Calculated properties

[DFT (LDA)] Sr₂LiAuO₄ (P4/mmm): mean atomic volume = 13.2 Å³ per atom
[DFT-PBEsol] Ba₂RuNbO₆ (P4/mmm), P4/mmm configuration, 67% heteroatomic pairs (remark: doubtful): mean atomic volume = 13.1 Å³ per atom
[PET-OMat-S (machine-learned potential)] Rh₄NiCu (P3m1), under uniaxial strain of -0.8% in the [0001] direction: mean atomic volume = 13.3 Å³ per atom
[rVV10] C₂H₆Mg (P2₁/c): mean atomic volume = 8.6 Å³ per atom
[MACE-MPA-0 (machine-learned potential)] KBa₂BiO₅ (Immm), -1% biaxial strain parallel to (010): mean atomic volume = 19.6 Å³ per atom
[GAM] Ti6SiGe5 (C2): mean atomic volume = 15.3 Å³ per atom
[EAM (force field)] Pt₂AuCu₂Pd₃ (C2/m): mean atomic volume = 14.2 Å³ per atom
[DFT-r2SCAN] InGa₄As₃Bi₂ (R3m): mean atomic volume = 27.5 Å³ per atom
[r2SCAN+rVV10] C₄₂F₂₈ (P1̄): mean atomic volume = 11.7 Å³ per atom
[OFR2] CdV2O6 (Amm2): mean atomic volume = 17.0 Å³ per atom; vs expt.: CdV2O6 (C2/m): volume = 12.01 Å³/atom (diffraction)
[r2SCAN+rVV10] Nb6Pt7 (R-3m): mean atomic volume = 16.5 Å³ per atom
[DFT-HSE06] InAl₃BAs₅ (Cm): mean atomic volume = 21.7 Å³ per atom
[MEAM (force field)] D024 TiPt3 (P63/mmc), +2% biaxial strain in the (0001) plane: mean atomic volume = 15.6 Å³ per atom; vs expt.: unstrained TiPt3 (P-3m1): volume = 14.61 Å³/atom (diffraction)
[DFT-r2SCAN] SbAsTe3 (P21/m): mean atomic volume = 32.8 Å³ per atom
[rMS-RPBEl] Ir₃Rh (I4/mmm): mean atomic volume = 13.9 Å³ per atom
[DFT (LDA)] Ni₃AgIn₅ (I4̄m2): mean atomic volume = 18.1 Å³ per atom